crystal; space group; case; functional; average volume per atom [A^3/atom]; experiment
Ge2SiC; P-4m2; -; GFN1-xTB (tight binding); 18; -
zinc-blende ZnS; F-43m; +2% biaxial strain in the (001) plane; PBE; 20; unstrained ZnS (F-43m): volume 20.51 Å³/atom (diffraction)
Ta2RuCu; I4/mmm; -; r²SCAN; 15; -
cubic Rb2S; -; -; PBEsol; 37; volume 37.31 Å³/atom (diffraction)
rhombohedral ordered In0.5Al0.5N; #160; -; PET-MAD-S 1.6 (machine-learned potential); 13; -
rutile SnO2; -; -; rigid-ion Morse (force field); 12; volume 11.92 Å³/atom (diffraction)
monoclinic Mg3SbAs; #12; -; PBEsol; 24; -
rhombohedral YKS2; #166; biaxially strained by -0.75% in the (0001) plane; SevenNet-l3i5+D3(BJ) (machine-learned potential); 25; unstrained YKS2 (R-3m): volume 25.54 Å³/atom (293 K, diffraction)
tetragonal OsS2; #136; -; PBEsol; 17; OsS2 (Pa-3): volume 14.79 Å³/atom (diffraction)
3C-SiC; #216; -; MEAM (force field); 10; volume 10.35 Å³/atom (diffraction)
fluorite CdF2; -; -; optB88-vdW; 14; volume 13.03 Å³/atom (diffraction)
AlB2-type TaB2; P6/mmm; -; PBE; 9; volume 8.90 Å³/atom (diffraction)
NaCl-type CsBr; -; -; PBE; 51; -
B1 MgO; -; biaxially strained by -1% in the (110) plane; vdW-DF; 10; unstrained MgO (Fm-3m): volume 9.35 Å³/atom (300 K, diffraction)
L21 InNi2Sc; -; -; PET-OMAD-S (machine-learned potential); 15; -
alpha-Ta2C; #164; [0001] axis strained uniaxially by +3%; r²SCAN; 14; unstrained Ta2C (P-3m1): volume 13.77 Å³/atom (293 K, diffraction)